Computed values

A (10-11) film of TiO (about 7 Å thick, with S for the outermost O) was studied in DFT (PBEsol), where its work function equals 4.37 eV.
A neutral Li interstitial defect (Liᵢ) in monoclinic GeSi₂ [Cm] (36 atoms per supercell) was studied in DFT (PBE), where its largest shift of a host atom equals 0.081 Å.
Within AM05, the (112̄0) facet of rhombohedral TiRh [R3̄m] (7.3 Å thick film) is found to have a density of states within about 0.2 eV of the Fermi level of 1.165 states/eV per atom.
Ag substituting for Fe in FeCoPdNi [Pmmm] (25% Ag) was studied in DFT (PBEsol), where its density of states within about 0.4 eV of the Fermi level equals 0.967 states/eV per atom, its spin polarisation near the Fermi level equals -61.48 %, its net spin moment of the cell equals 19.21 μB and its largest spin moment on one atom equals 2.884 μB.
tetragonal LaScTe [P4/nmm] was studied in revPBE, where its density of states within about 0.2 eV of the Fermi level equals 0.905 states/eV per atom.
Within HSEsol, a sheet of rhombohedral SnSb₂Te₄ [R3̄m] (1-layer) is found to have a theoretical band gap of 0.81 eV.
cubic carbon [Fd3̄m] was studied in DFT-LDA, where its lattice constant a equals 3.538 Å. In the lab, it shows a = 3.567 Å (diamond, 298 K, natural specimen, X-ray diffraction).
The (100) facet of vanadium dioxide(B) (5.7 Å thick film) was studied in DFT (PBEsol), where its work function equals 5.08 eV. When VO2 (P21/c) is measured, the work function is 4.81 eV.
Within DFT (PBE), tetragonal SrCa₃Pb₂Ti₂O₁₂ [P4̄] is found to have an electron effective mass of 0.40 m_e.
The (11-20) surface of MgCdSSe [P3m1] (8.4 Å film) was studied in HSE06@PBE, where its ionization potential equals 6.66 eV.
A neutral Si-on-Ni antisite (Si_Ni) in tetragonal CoNiSi₄ [P4/mmm] (relative to the pure elements, supercell of 24 atoms) was studied in MACE-MPA-0 (machine-learned potential), where its formation energy equals 2.88 eV.
Within DFT (PBE), substitutional As on the Se site (As_Se) in a sheet of gallium selenide (with 5.56% arsenic) is found to have an ionization potential of 5.53 eV.
Within DFT-LDA, substitutional Cl on the S site (Cl_S) in tetragonal Li₂SrGeS₄ [I4̄2m] (25% Cl-doped, under +0.8% (001) epitaxial strain) (remark: doubtful: the moment doesn't fit the electron count, so bands are partly filled on this k-mesh) is found to have a net spin moment of the cell of 0.858 μB and a largest spin moment on one atom of 0.144 μB.
The (110) facet of cubic LiRuIn₂ [Fm3̄m] (4.5 Å thick film) was studied in r2SCAN meta-GGA, where its work function equals 3.95 eV.
The (101̄1) facet of ilmenite-type sodium niobate [R3̄] (13.3 Å thick film) was studied in DFT (PBEsol), where its surface energy equals 0.69 J/m2.
Within PBE+D3, orthorhombic CdZnSiO₄ [Imma] is found to have an electron effective mass of 0.27 m_e.
Within MS2, Al substituting for Hg in a sheet of HgSO4 (1 in 4) (remark: doubtful: it includes the strain energy of another functional's geometry) is found to have a substitution energy of -5.20 eV.
Ca2Si3C [R32] was studied in PBEsol+D3(BJ), where its density of states within about 0.4 eV of the Fermi level equals 0.298 states/eV per atom.
A neutral P-on-As antisite in Al2PAs [R3m] (under +4.5% of biaxial strain in the (0001) plane ({111} on the underlying cubic axes), 28-atom cell, from the pure elements) was studied in PBEsol+D3(BJ) (remark: doubtful: it includes the strain energy of another functional's geometry), where its formation energy equals -0.13 eV.
Within PBE+D3(BJ), a sheet of BiSbTe3 [C2/m] (2 layers) is found to have an electron affinity of 4.35 eV.
Within PBEsol+D3(BJ), a (0001) film of silver (thickness ≈ 7 Å, Au substituted for the outermost Ag) is found to have a density of states within about 0.2 eV of the Fermi level of 0.307 states/eV per atom.
Within DFT-LDA, a neutral Ge vacancy (site 2 of 5) in Ge5Si3 [Cm] (32-atom cell, Si-rich) (remark: doubtful: it includes the strain energy of another functional's geometry) is found to have a formation energy of 2.62 eV.
Within DFT (PBEsol), Al substituting for Ga in YSc2Ga2N5 [R-3m] (1 in 6) is found to have a substitution energy of -2.03 eV.
cubic MgZn₃O₄ [Pm3̄m] was studied in HSE06@PBE, where its theoretical widest gap near the Fermi level equals 3.030 eV and its theoretical gap between filled and empty levels equals 3.030 eV. As measured, Mg0.25Zn0.75O (alloy, wurtzite, P63mc) has a band gap of 3.8 eV (film, 300 K, optical absorption).
Within DFT-LDA, the (11-20) surface of RuIrCo [P3m1] (6.6 Å film) is found to have a mean distance to the nearest neighbour of 2.438 Å, a distance between the film's outermost nuclei of 5.070 Å and a shortest distance between two atoms of 2.355 Å.
orthorhombic PbSn₃O₈ [Cmmm] was studied in DFT (PBEsol), where its bulk modulus equals 177 GPa.
Within DFT (PBEsol), a neutral Si-site vacancy (V_Si) (site 2 of 4) in rhombohedral SnSi₄C₅ [R3m] (relative to the pure elements, supercell of 40 atoms) is found to have a formation energy of 7.08 eV.
rhombohedral ZrSiC₂ [R3m] was studied in DFT (PBE), where its hole mass (harmonic mean over directions) equals 0.737 m_e.
The (112̄0) facet of rhombohedral antimony arsenide [R3m] (4.0 Å thick film) was studied in DFT-LDA, where its mean distance to the nearest neighbour equals 2.673 Å, its distance between the film's outermost nuclei equals 2.151 Å and its shortest distance between two atoms equals 2.673 Å.
Within DFT-LDA, monoclinic W₄As₄I₃Br [Pm] is found to have a density of states within about 0.4 eV of the Fermi level of 0.485 states/eV per atom.
monoclinic GeSiN₂O [P2₁] was studied in PBEsol0, where its theoretical widest gap near the Fermi level equals 6.079 eV and its theoretical gap between filled and empty levels equals 6.079 eV.
SnBiSbTe4 [R3m] was studied in PW91, where its theoretical smallest direct gap equals 0.227 eV.